Computed values

Formula & Space group & Case & Method & Remark & Result & observed \\
\hline
Ti3Y4O12 & R-3 & - & PBEsol & - & ΔHf -3.45 eV atom⁻¹ & - \\
Bi3SbO2S4 & Cm & under an applied pressure of 1.5 GPa & PBEsol & - & hole effective mass mh* harmonically averaged over directions 1.637 m_e & - \\
NiCo5ZrGe6 & Cmm2 & - & MACE-MPA-0 (machine-learned potential) & - & lowest zone-center optical phonon frequency (negative if imaginary) -46.43 cm^-1 & - \\
Ga2Pt2ScIn & P-3m1 & under an applied pressure of 2.5 GPa & r2SCAN & - & volume per atom 17.0 Å^3/atom & - \\
Ni4Zr3Si3Ge & Imm2 & biaxial ε∥ = -2%, (001) plane & r2SCAN & - & DOS near EF (about ±0.4 eV) 0.366 states/eV per atom; strain energy per atom 13.37 meV atom⁻¹; average in-plane stress (tensile positive) -7.773 GPa & - \\
C20H16Br2 & P-1 & - & HSE06+D3 & - & me* 1.62 m_e & - \\
CdNi7 & Fm-3m & at the lattice parameters of Ni7Zn & MACE-MPA-0 (machine-learned potential) & - & polycrystalline longitudinal sound velocity 6.174 km s⁻¹; polycrystalline transverse sound velocity 3.102 km s⁻¹; θD from elastic constants 463.7 K & - \\
LaNa2SbTe3S & Pm & - & rVV10 & - & hole effective mass mh* harmonically averaged over directions 0.497 m_e & - \\
KC2N2I & C2/m & +1% uniaxial strain along [010] & HSE06 & - & volume per atom 27.0 Å^3/atom & - \\
Ca3SnO5 & I4/mcm & - & mBJ & - & me* 0.58 m_e & - \\
Ga2In2SeTe3 & R3m & biaxial ε∥ = -1.2%, (0001) plane & PBEsol & - & theoretical band gap 0.00 eV & - \\
Ni7Mo & Fm-3m & - & PBEsol+DMFT & - & largest lasting magnetic moment of any d shell in the paramagnetic regime 0.418 μB; max. instantaneous d moment 1.796 μB; quasiparticle mass renormalisation 1.803 & - \\
SnInAg & F-43m & - & PBEsol & - & ΔHf 0.14 eV atom⁻¹ & - \\
Ta6WMo & I4/mmm & +1% biaxial strain in the (110) plane, other dimensions held & r2SCAN & - & DOS near EF (about ±0.2 eV) 1.086 states/eV per atom; strain energy per atom 5.290 meV atom⁻¹; average in-plane stress (tensile positive) 4.593 GPa & - \\
WPbF6 & R-3 & - & PET-OMat-S (machine-learned potential) & doubtful: it relaxed to a cell whose proportions differ from the given one's by over 8% & volume per atom 21.0 Å^3/atom & - \\
Ge2HgS2Te & P-3m1 & under an applied pressure of 1.5 GPa & PBEsol & - & volume per atom 21.1 Å^3/atom & - \\
Ti4CoCu3 & I4mm & - & r2SCAN & - & volume per atom 13.8 Å^3/atom & - \\
AlMn3Cr2 & P4/mmm & biaxial ε∥ = +1.5%, (100) plane & MACE-MPA-0 (machine-learned potential) & - & volume per atom 12.0 Å^3/atom & - \\
Ni4Co3 & R3 & sheared by +4.5% between the [1-100] and [0001] axes & OFR2 & - & DOS near EF (about ±0.2 eV) 1.076 states/eV per atom; spin polarization around the Fermi energy -72.07 %; maximum atom-resolved spin moment 1.710 μB & - \\
SnKCs2OF5 & I4mm & ε_[110] = -0.8%, uniaxial & PBEsol & - & strain energy per atom 0.281 meV atom⁻¹; applied uniaxial stress (σ > 0 for tension) -0.521 GPa & - \\
CoIr3 & I4/mmm & ε_[001] = +2%, uniaxial & r2SCAN & doubtful & orbital magnetic moment of the most magnetic element 0.042 μB; strain energy per atom 8.595 meV atom⁻¹; applied uniaxial stress (σ > 0 for tension) 6.102 GPa & - \\
cubic NbN & - & - & MS-B86bl & doubtful & DOS near EF (about ±0.2 eV) 0.426 states/eV per atom & - \\
AlPdSr2 & R3m & - & HSE06 & without LO-TO splitting & highest-frequency Γ mode without LO–TO splitting 262 cm^-1 & - \\
C2F3N & P21/c & under an applied pressure of 1.5 GPa & LDA & doubtful & hole effective mass mh* harmonically averaged over directions 7.543 m_e & - \\
Fe3MnS4 & P-42m & at the lattice parameters of MnFe3Se4 & PBEsol & - & DOS near EF (about ±0.2 eV) 0.895 states/eV per atom; spin polarization around the Fermi energy -49.17 %; maximum atom-resolved spin moment 2.139 μB & - \\
hexagonal La2O3 & P-3m1 & - & HSE06 & - & me* 1.02 m_e & - \\
WSSe & - & isolated sheet & PBEsol & doubtful & me* 0.62 m_e & - \\
ZnS & P3m1 & -2% biaxial strain in the (10-10) plane & PBEsol & - & volume per atom 18.8 Å^3/atom & unstrained ZnS (10-layer polytype, P63mc): volume 19.76 Å³/atom (diffraction) \\
W2ZrTa3C3 & P3m1 & - & LDA & doubtful: it includes the strain energy of another functional's geometry & ΔHf -0.46 eV atom⁻¹ & - \\
Cd4SnS5 & I4/mmm & - & MACE-MPA-0 (machine-learned potential) & - & volume per atom 21.6 Å^3/atom & - \\
Zr3HfSe6Te2 & P3m1 & - & rev-vdW-DF2 & - & ΔHf -1.23 eV atom⁻¹ & - \\
Ta2V & I4/mmm & - & PBEsol & - & elastic stiffness coefficient c13 163.8 GPa; elastic stiffness coefficient c33 289.7 GPa; elastic stiffness coefficient c44 53.34 GPa; Poisson's ratio (Hill) 0.373; polycrystalline longitudinal sound velocity 4.424 km s⁻¹; polycrystalline transverse sound velocity 1.990 km s⁻¹ & - \\